Calculated properties

When ordered Sn$_{0.5}$Ge$_{0.5}$S$_{0.5}$Se$_{0.5}$ (Pmc2$_{1}$) is calculated with PBE (remark: doubtful: it includes the strain energy of another functional's geometry), the formation energy is -0.35 eV per atom. When Ag3Cu3Sn2 (Pm) is calculated with SevenNet-0 (machine-learned potential), the formation energy is 0.03 eV per atom. When C14 TiMn$_{2}$ is calculated with TPSS (remark: doubtful: it includes the strain energy of another functional's geometry), the formation energy is -0.28 eV per atom. Experimentally, TiMn2 (P63/mmc) has a formation enthalpy of -87 kJ/mol, or -0.3 eV per atom (give or take 0.023, at 298 K, by drop calorimetry). We ran MACE-MPA-0 (machine-learned potential) on GaAlBSb$_{3}$ (C222$_{1}$) and found that its formation energy is 0.09 eV per atom. We ran PBE+U on Co$_{3}$P$_{2}$O$_{9}$ (I4cm) and found that its formation energy is -1.96 eV per atom. We ran LDA on MoZrN$_{2}$ (P$\bar{6}$m2) and found that its formation energy is -1.30 eV per atom. We ran PBE on ordered Hf$_{0.75}$Zr$_{0.25}$O$_{2}$ (P$\bar{1}$) (P-1 order with 46% unlike pairs) (remark: doubtful: it includes the strain energy of another functional's geometry) and found that its formation energy is -3.50 eV per atom. When ZrSnS$_{4}$ (P3m1) is calculated with MACE-MPA-0+D3(BJ) (machine-learned potential), the formation energy is -1.09 eV per atom. When AgCuAl$_{2}$ (R3m) is calculated with PET-OMat-S (machine-learned potential), the formation energy is -0.04 eV per atom. We ran WC on TaW$_{2}$Mo$_{3}$N$_{6}$ (P3m1) (remark: doubtful: it includes the strain energy of another functional's geometry) and found that its formation energy is -0.36 eV per atom. When Ca$_{2}$Y$_{2}$CAs$_{2}$ (P$\bar{6}$m2) is calculated with PBE (remark: doubtful: it includes the strain energy of another functional's geometry), the formation energy is -0.64 eV per atom. We ran MACE-MPA-0 (machine-learned potential) on Ti$_{4}$Ru$_{5}$Ni (P4/mmm) and found that its formation energy is -0.54 eV per atom.